Computed values

formula & symmetry & method & V/N [Å^3/atom] & measured \\
\hline
PdP3 & Im-3 & r2SCAN & 17.1 & - \\
Mn3Fe4V6O24 & P-1 & r²SCAN+U & 12.7 & - \\
Pt2Te & Cmcm & r²SCAN+rVV10 & 20.7 & - \\
pyrochlore Y2Mn2O7 & - & r²SCAN+U & 11.1 & volume 11.06 Å³/atom (298 K, diffraction) \\